DFT results

1. AlB7P8 (#156): r²SCAN direction-averaged lattice contribution to the thermal conductivity at 300 K 123.5 W/(m·K), 300 K lattice thermal conductivity (LTC) transverse to the c axis 126.9 W/(m·K), c-axis lattice thermal conductivity at 300 K 116.7 W/(m·K), mean κ_lat of the monoisotopic crystal at T = 300 K 126.2 W/(m·K)
2. Pd7Fe (Fm-3m): LDA D(E) averaged from about 0.2 eV below to about 0.2 eV above E_F 1.373 states/eV per atom, spin polarization near the Fermi level -26.73 %, largest on-site spin moment 3.196 μB
3. ScPtPd2 (#123): mBEEF calculated band gap 0.00 eV
4. TiSi5C6 (P3m1): r²SCAN (remark: without LO-TO splitting) highest-frequency Γ mode without LO–TO splitting 921 cm^-1
5. Zr2S (P63/mmc): mBEEF volume 20.3 Å^3/atom
6. BaAgAsO4 (#63): r²SCAN hole effective mass m_h* harmonically averaged over directions 1.598 m0
7. CsMg4Bi3 (#123): PET-MAD-S 1.6 (machine-learned potential) lowest q = 0 optical phonon frequency ν_opt (minus sign if imaginary) 39.64 cm^-1
8. B5PAsSb3 (#160): GGA-PBEsol (remark: without LO-TO splitting) highest-frequency Γ mode without LO–TO splitting 753 cm^-1
9. Ti5Cu (#123): GGA-PBEsol D(E) averaged from about 0.2 eV below to about 0.2 eV above E_F 1.193 states/eV per atom, polycrystalline shear modulus in the Voigt-Reuss-Hill approximation 48.65 GPa, VRH-averaged elastic modulus E 128.9 GPa, elastic stiffness constant C11 193.3 GPa, elastic stiffness constant C12 66.17 GPa, elastic stiffness constant C13 107.4 GPa
10. GaB2P3 (P3m1): LDA volume 14.0 Å^3/atom
11. SrZrN2 (R-3m): LDA ΔH_f -1.73 eV/atom
12. Ag2Au2SnSb (#99): PET-MAD-S 1.6 (machine-learned potential) Γ-point frequency of the computational cell's topmost phonon branch 141.2 cm^-1
13. Be3Hg2ZnS6 (P3m1), -3.6% biaxial strain in the (0001) plane: sX-LDA calculated direct band gap 0.390 eV, energy difference ΔE with respect to the unstrained lattice 22.64 meV per atom, average in-plane normal stress (+ tensile, − compressive) -5.602 GPa
14. LiCu3 (#221): LDA D(E) averaged from about 0.4 eV below to about 0.4 eV above E_F 0.291 states/eV per atom
15. Ca4Ga6O13 (#217): GGA-PBEsol Γ-point frequency of the computational cell's topmost phonon branch 726.3 cm^-1
16. LuAgO2 (#194): r2SCAN+D3(BJ) ε_s 10.2
17. monoclinic hafnium oxide (#14): DD-RSH-CAM calculated direct band gap 6.849 eV; vs experiment: smallest direct gap = 5.61 eV (monoclinic, powder, 300 K, diffuse reflectance)
18. V4Co4SiGe3 (#215), pressure: 4 GPa: HSE06 cell length a 5.383 Å, mass density 7.297 g/cm³, mean nearest-neighbour distance 2.322 Å, minimum distance from Ge to its nearest neighbors 2.341 Å, longest Ge–X distance (X = first-shell neighbor) 2.341 Å, volume strain ε_V -1.831 %
19. KLuO2 (#194): HSE06 calculated direct band gap 5.335 eV, hole effective mass m_h* harmonically averaged over directions 1.163 m0, polycrystalline shear modulus in the Voigt-Reuss-Hill approximation 55.42 GPa, VRH-averaged elastic modulus E 138.4 GPa, elastic stiffness constant C11 216.0 GPa, elastic stiffness constant C12 57.64 GPa
20. Hg2Cd4SeTe5 (#156), lattice parameters set to Hg2Zn4SeTe5 values: r²SCAN (remark: without LO-TO splitting) highest-frequency Γ mode without LO–TO splitting 219 cm^-1
21. NiCu3 (#65): r²SCAN D(E) averaged from about 0.2 eV below to about 0.2 eV above E_F 0.516 states/eV per atom, average Fermi velocity 4.810 10⁵ m/s, polarization-averaged intraband plasma energy 6.104 eV, (ρλ)_avg over directions 8.006 10⁻¹⁶ Ω m²
22. LaPdGa2Al4 (#123): r²SCAN D(E) averaged from about 0.2 eV below to about 0.2 eV above E_F 0.212 states/eV per atom
23. CaPtWO6 (#149), lattice parameters set to SrPtWO6 values: HSE06 (remark: without LO-TO splitting) highest-frequency Γ mode without LO–TO splitting 769 cm^-1
24. KLiCdTe2 (#156): TM volume 31.0 Å^3/atom